Computed values

1. Rb$_{2}$P$_{3}$ (Fmmm), neutral missing phosphorus atom (VP) (site 1 of 2), supercell size: 30 atoms: HSE06 (remark: doubtful) calculated widest gap near the Fermi level 0.722 eV
2. V$_{2}$FeAg$_{2}$RbO$_{8}$ (P$\bar{3}$), neutral antisite vanadium on the silver sublattice, supercell size: 42 atoms: r2SCAN (remark: not the ground state; doubtful) calculated widest gap near the Fermi level 0.841 eV
3. wurtz-kesterite SnZnLi$_{2}$Se$_{4}$: HISS calculated widest gap near the Fermi level 3.099 eV, calculated gap between filled and empty levels 3.099 eV; vs experiment: band gap 2.0 eV (monoclinic)
4. BS$_{2}$ (P2$_{1}$/c), tellurium substitutional on sulfur (TeS) (site 2 of 4), dopant: Te, 3.12%: rVV10 calculated widest gap near the Fermi level 1.984 eV, calculated gap between filled and empty levels 1.984 eV
5. AlCuSSe (Cc): r2SCAN calculated widest gap near the Fermi level 1.878 eV, calculated gap between filled and empty levels 1.878 eV
6. Ba2ScSbO6 (Fm-3m): evGW@r²SCAN calculated widest gap near the Fermi level 6.459 eV, calculated gap between filled and empty levels 6.459 eV; vs experiment: band gap 4.2 eV (powder, diffuse reflectance)
7. SiO$_{2}$ (Cc), bromine substitutional on oxygen (BrO) (site 2 of 4), on 1 of 24 sublattice sites: PBEsol+D3(BJ) calculated widest gap near the Fermi level 3.277 eV, calculated gap between filled and empty levels 1.154 eV; vs experiment: undoped SiO2 (phase not stated): band gap 9.0 eV (300 K)
8. NaHCN$_{2}$ (Pbcm), phosphorus substitutional on nitrogen (PN) (4-fold site), dopant: P, 12.5%: EV93 calculated widest gap near the Fermi level 3.027 eV, calculated gap between filled and empty levels 3.027 eV
9. La$_{2}$SrO$_{4}$ (Fd$\bar{3}$m), scandium substitutional on lanthanum (ScLa), on 1 of 8 sublattice sites: HSE06 calculated widest gap near the Fermi level 4.949 eV, calculated gap between filled and empty levels 4.949 eV
10. Ge$_{3}$STe$_{2}$ (P1), arsenic substitutional on sulfur (AsS) (site 2 of 2), on 1 of 8 sublattice sites: HSE06 calculated widest gap near the Fermi level 0.543 eV, calculated gap between filled and empty levels 0.000 eV
11. Ga$_{6}$P$_{2}$As$_{3}$Sb (Pmm2): HSE06 calculated widest gap near the Fermi level 1.155 eV, calculated gap between filled and empty levels 1.155 eV
12. K2Sn2S5 (C2/c): RS-DDH calculated widest gap near the Fermi level 2.818 eV, calculated gap between filled and empty levels 2.818 eV; vs experiment: band gap 2.36 eV (monoclinic)
13. thortveitite-type Sc$_{2}$Ge$_{2}$O$_{7}$: LDA calculated widest gap near the Fermi level 4.381 eV, calculated gap between filled and empty levels 4.381 eV
14. R-phase FeBiO$_{3}$: B3LYP calculated widest gap near the Fermi level 3.600 eV, calculated gap between filled and empty levels 3.600 eV, largest spin moment on one atom 3.987 μB; vs experiment: ordered moment 3.8 μB (for Fe, approximate)
15. ordered W$_{0.75}$Mo$_{0.25}$Se$_{1.5}$Te$_{0.5}$ (Imm2), neutral antisite molybdenum on the tungsten sublattice (MoW) (next to 6 Se), supercell size: 24 atoms: r²SCAN+rVV10 calculated widest gap near the Fermi level 0.847 eV, calculated gap between filled and empty levels 0.847 eV
16. ZnWO4 (P2/c), Mn substituting for W, 1 in 4: HSE06 calculated widest gap near the Fermi level 2.514 eV, calculated gap between filled and empty levels 2.514 eV, net spin moment of the cell 1 μB, largest spin moment on one atom 2.667 μB
17. AlSc$_{6}$N$_{7}$ (R$\bar{3}$): r²SCAN+D3(BJ)-ATM calculated widest gap near the Fermi level 0.561 eV, calculated gap between filled and empty levels 0.561 eV
18. CaRb$_{4}$Br$_{6}$ (R$\bar{3}$c): DD-r²SCANH calculated widest gap near the Fermi level 7.228 eV, calculated gap between filled and empty levels 7.228 eV
19. ordered In$_{0.2}$Al$_{0.8}$P$_{0.6}$Sb$_{0.4}$ (Cm), carbon substitutional on phosphorus (CP) (site 3 of 3), on 1 of 9 sublattice sites: SCAN calculated widest gap near the Fermi level 0.730 eV, calculated gap between filled and empty levels 0.000 eV
20. Al$_{2}$NP (Pmc2$_{1}$), oxygen substitutional on nitrogen (ON), on 1 of 16 sublattice sites: MS0 calculated widest gap near the Fermi level 1.056 eV, calculated gap between filled and empty levels 0.000 eV
21. Sn$_{2}$MnO$_{2}$Cl$_{2}$, sulfur substitutional on chlorine (SCl) in a sheet, on 1 of 10 sublattice sites: HSE12 (remark: not the ground state; doubtful: the step to a band edge, which was taken from another method's bands, may not hold here) calculated widest gap near the Fermi level 2.344 eV
22. AlSeO4F (P-1), neutral F interstitial, 28-atom cell: HSE06 calculated widest gap near the Fermi level 3.187 eV, calculated gap between filled and empty levels 3.187 eV, net spin moment of the cell 1 μB, largest spin moment on one atom 0.637 μB
23. Zn$_{5}$HgS$_{4}$Te$_{2}$ (R3), phosphorus substitutional on sulfur (PS) (site 1 of 2), on 1 of 8 sublattice sites: LDA calculated widest gap near the Fermi level 0.519 eV, calculated gap between filled and empty levels 0.000 eV
24. Na3AlAs2 (Ibam), Sn substituting for As, 1 in 16: DD-r²SCANH (remark: doubtful: the result may have an error that comes from the set-up or the analysis) calculated widest gap near the Fermi level 1.104 eV
25. ordered Cd$_{0.8}$Zn$_{0.2}$Se$_{0.4}$Te$_{0.6}$ (Imm2), neutral missing cadmium atom (VCd) (site 3 of 4), supercell size: 30 atoms: r²SCAN+D4 calculated widest gap near the Fermi level 1.048 eV, calculated gap between filled and empty levels 0.000 eV
26. CrLaP$_{2}$O$_{8}$ (P$\bar{3}$), neutral missing phosphorus atom (VP), supercell size: 36 atoms: PBE0 (remark: doubtful) calculated widest gap near the Fermi level 1.441 eV
27. SnGeSi2O8 (P2/m), neutral Ge vacancy, 48-atom cell: HSE06 calculated widest gap near the Fermi level 2.754 eV, calculated gap between filled and empty levels 0.085 eV, net spin moment of the cell 4 μB, largest spin moment on one atom 0.772 μB
28. ordered In$_{0.875}$Ga$_{0.125}$Te$_{0.25}$Se$_{0.75}$ (Pm): HSE06+D3(BJ) calculated widest gap near the Fermi level 0.913 eV, calculated gap between filled and empty levels 0.913 eV
29. ScSi$_{2}$TaO$_{8}$ (I$\bar{4}$), neutral missing oxygen atom (VO) (site 1 of 2), supercell size: 48 atoms: TASK calculated widest gap near the Fermi level 2.409 eV, calculated gap between filled and empty levels 2.409 eV
30. CoHgC$_{4}$N$_{4}$Se$_{4}$ (I$\bar{4}$): LDA (remark: doubtful) calculated widest gap near the Fermi level 1.048 eV
31. Y3ScO6 (R-3): evGW@r²SCAN calculated widest gap near the Fermi level 6.703 eV, calculated gap between filled and empty levels 6.703 eV
32. Bi$_{2}$ScLaO$_{6}$ (R3), nitrogen substitutional on oxygen (NO) (site 2 of 2), on 1 of 24 sublattice sites: HSE12 calculated widest gap near the Fermi level 2.657 eV, calculated gap between filled and empty levels 2.657 eV, net spin moment of the cell 1 μB, largest spin moment on one atom 0.683 μB